Experiment gives CaMgSi (Pnma) a volume of 22.68 Å³/atom (100 K, diffraction). At the MS2 level, calcium magnesium silicide (Pnma, No. 62) shows an average volume per atom of 23 Å³/atom. In the lab, CuGaTe2 (I-42d) shows a formation enthalpy of -168.2 kJ/mol, or -0.4358 eV/atom. At the GGA-PBE level, chalcopyrite copper gallium ditelluride (I-42d, No. 122) shows a formation energy from the elements of -0.3 eV per atom.